{"formula": "rhombohedral chromium tribromide", "case": "two-dimensional crystal, layer number N = 1", "xc": "LDA", "maximum atom-resolved spin moment [Bohr magnetons]": 3.228}
{"formula": "monoclinic VSn₄S₁₀", "sg": "#12", "case": "two-dimensional crystal, layer number N = 1", "xc": "PBE+D3(BJ)", "maximum atom-resolved spin moment [Bohr magnetons]": 0.901}
{"formula": "monoclinic manganese pyrovanadate", "sg": "#12", "xc": "WC", "maximum atom-resolved spin moment [Bohr magnetons]": 4.159, "lab value": "Mn2V2O7 (alpha, triclinic, P-1): ordered moment 5.19 μB (single crystal, for Mn, 4 K, single-crystal neutron diffraction refinement)"}
{"formula": "rhombohedral manganese metastannate", "sg": "#155", "xc": "PBEsol", "remark": "not the ground state", "maximum atom-resolved spin moment [Bohr magnetons]": 4.399}
{"formula": "tetragonal barium manganese arsenide", "sg": "#139", "xc": "PBEsol", "maximum atom-resolved spin moment [Bohr magnetons]": 3.076, "lab value": "ordered moment 3.88 μB (tetragonal ThCr2Si2-type, for Mn, 10 K, neutron powder diffraction)"}
{"formula": "orthorhombic SnGeO₄", "sg": "#65", "case": "neutral vacancy on the Sn sublattice (V_Sn), 24-atom host supercell", "xc": "PBE", "maximum atom-resolved spin moment [Bohr magnetons]": 0.470}
{"formula": "rhombohedral chromium silicon telluride", "sg": "#148", "xc": "LDA", "maximum atom-resolved spin moment [Bohr magnetons]": 2.842, "lab value": "ordered moment 2.8 μB (rhombohedral van der Waals layered, single crystal, for Cr, 2 K, isothermal magnetization)"}
{"formula": "rhombohedral BiFeO3", "sg": "R3c", "xc": "PBEsol", "maximum atom-resolved spin moment [Bohr magnetons]": 3.678, "lab value": "ordered moment 3.7 μB (perovskite, for Fe, neutron diffraction)"}
{"formula": "monoclinic manganese molybdate", "sg": "#13", "xc": "r2SCAN+rVV10", "remark": "not the ground state; doubtful: the moment doesn't fit the electron count, so bands are partly filled on this k-mesh", "maximum atom-resolved spin moment [Bohr magnetons]": 2.528}
{"formula": "triclinic WMoSe₄", "sg": "#2", "case": "Bi dopant on a Mo site (Bi_Mo), 1-in-4 replacement", "xc": "HSE06", "maximum atom-resolved spin moment [Bohr magnetons]": 0.546}
{"formula": "monoclinic H₂MnO₂", "sg": "#12", "xc": "LAK", "maximum atom-resolved spin moment [Bohr magnetons]": 4.556, "lab value": "H2MnO2 (P-3m1): ordered moment 4.95 μB (powder, for Mn, low-temperature magnetic structure determination)"}
{"formula": "rock-salt nickel oxide", "xc": "PW91", "remark": "not the ground state; doubtful", "maximum atom-resolved spin moment [Bohr magnetons]": 1.196, "lab value": "ordered moment 1.9 μB (rhombohedrally distorted rocksalt, antiferromagnetic, for Ni, 7.7 K, neutron powder diffraction)"}
{"formula": "orthorhombic Cr₂SbBr₂I", "sg": "#25", "xc": "HSE03", "maximum atom-resolved spin moment [Bohr magnetons]": 3.667}
{"formula": "monoclinic PbMnCl₂I₂", "sg": "#10", "case": "two-dimensional crystal, layer number N = 1", "xc": "HSE06", "maximum atom-resolved spin moment [Bohr magnetons]": 4.565}
{"formula": "orthorhombic FePI", "sg": "#31", "case": "neutral Fe-on-P antisite defect (Fe_P), 24-atom host supercell", "xc": "LDA", "maximum atom-resolved spin moment [Bohr magnetons]": 2.482}
{"formula": "Ni3SO6", "sg": "R3", "xc": "PBE+U", "maximum atom-resolved spin moment [Bohr magnetons]": 1.773}
{"formula": "pyrophanite (MnTiO3)", "sg": "R-3", "xc": "PBEsol", "maximum atom-resolved spin moment [Bohr magnetons]": 4.228, "lab value": "ordered moment 4.529 μB (for Mn, 5 K, neutron powder diffraction)"}
{"formula": "monoclinic La₂NiSnO₆", "sg": "#14", "case": "(0 1 0) slab, film 8.7 angstroms in thickness", "xc": "PBE", "maximum atom-resolved spin moment [Bohr magnetons]": 1.530}
{"formula": "Au2O3", "sg": "Fdd2", "case": "N substituting for O (2-fold site), 1 in 18", "xc": "PBEsol", "remark": "doubtful", "maximum atom-resolved spin moment [Bohr magnetons]": 0.625}
{"formula": "trigonal Cs₄IrPtF₁₂", "sg": "#164", "xc": "r²SCAN", "maximum atom-resolved spin moment [Bohr magnetons]": 0.535}
{"formula": "BaPS3", "sg": "P21/c", "case": "Ge substituting for P, 25% Ge", "xc": "r²SCAN", "maximum atom-resolved spin moment [Bohr magnetons]": 0.100}
{"formula": "tetragonal Li₂CrF₆", "sg": "#136", "case": "(1 0 0) slab, film 4.6 angstroms in thickness", "xc": "PBE+U", "maximum atom-resolved spin moment [Bohr magnetons]": 1.916}
{"formula": "rhombohedral KTiSe₂", "sg": "#160", "case": "(112̄0) slab, film 7.5 angstroms in thickness", "xc": "PBE", "maximum atom-resolved spin moment [Bohr magnetons]": 1.075}
{"formula": "gadolinium nitride", "case": "(001)-oriented slab, approx. thickness 10 Å, Y instead of the outermost Gd", "xc": "PBE", "maximum atom-resolved spin moment [Bohr magnetons]": 6.786}